We ran r2SCAN on silver aluminum telluride (AgAlTe<sub>2</sub>) [Pmn2<sub>1</sub>] (biaxially strained by +1.6% in the (100) plane) and found that its volume is 31.6 Å³ per atom. Measurements on unstrained AgAlTe2 (I-42d) find a volume of 29.31 Å³/atom (diffraction).